First-principles data

Compound, Symmetry, Case, expt., Functional, Remark, Result
VMn5P4, "Cmc2_1, orthorhombic", -, -, DFT (PBE), -, volume 12.3 Å³ per atom
Ni4AgCuSn2, "P4/mmm, tetragonal", +1.5% shear strain between [100] and [001], -, DFT (PBE), -, calculated band gap 0.00 eV
SnSc2Te4, "I-4m2, tetragonal", -, -, r2SCAN meta-GGA, -, electron effective mass 0.49 electron masses
MnS2, Pnma, -, -, PET-OMat-S (machine-learned potential), doubtful: it relaxed to a cell whose proportions differ from the given one's by over 8%, shear modulus (Hill average) 33.20 GPa; Young's modulus (Hill average) 82.05 GPa
Sc2Ru3Ni3C2, "P-4m2, tetragonal", +2% biaxial strain in the (001) plane, -, DFT (PBE), -, strain normal to the (001) plane -1.486 %
HfGe3O8, "P2, monoclinic", -, -, DFT (PBEsol), -, electron effective mass 0.33 electron masses
hcp Cu, -, +2% biaxial strain in the (11-20) plane, "unstrained Cu (Fm-3m): band gap 0 eV (a metal, no gap)", DFT-LDA, -, calculated band gap 0.00 eV
Ta2WMoS8, "Pmm2, orthorhombic", -, -, r²SCAN+D3(BJ), -, volume 18.7 Å³ per atom
Fe3Co2Ni, P4/mmm, -, -, DFT (PBE), -, magnetic moment 2.07 μB per atom
B2 TiZn, "Pm-3m, cubic", -, -, MACE-MPA-0 (machine-learned potential), without LO-TO splitting, highest zone-center phonon 221 cm⁻¹
FePtNi2, "P-3m1, trigonal", -, -, EAM (force field), -, bulk modulus 172 GPa
AlB5P6, P-6m2, -, -, PET-OMAD-S+D3(BJ) (machine-learned potential), -, lowest optical phonon at the zone centre (negative if imaginary) -437.9 cm⁻¹
Ti3GaO6, "R3, rhombohedral", -, -, DFT (PBE), -, magnetic moment 0.10 μB per atom
MoSbI, "P-6m2, hexagonal", at 1.5 GPa, -, rev-vdW-DF2, -, volume 23.6 Å³ per atom
zinc blende ZnO, -, -, band gap 3.27 eV (zinc blende), B3LYP, -, calculated smallest direct gap 2.433 eV
ferroelectric LiTaO3, "R3c, rhombohedral", -, "bulk modulus 126.36 GPa (trigonal, 298 K, adiabatic, Hill average of single-crystal elastic constants)", DFT-LDA, -, bulk modulus 140 GPa